Calculated properties

vacancy-ordered double perovskite Cs2PtBr6 (Fm-3m) / r2SCAN and r2SCAN+rVV10 / high-frequency dielectric constant ε∞: 3.84 / ionic dielectric constant: 1.78 / refractive index: 1.96 / Δn: 0.000 / sub-bandgap reflectance: 0.105 / αel: 34.4 Å³ per formula unit [observed: refractive index = 1.972 (powder, at 589 nm, grain immersion in white light)]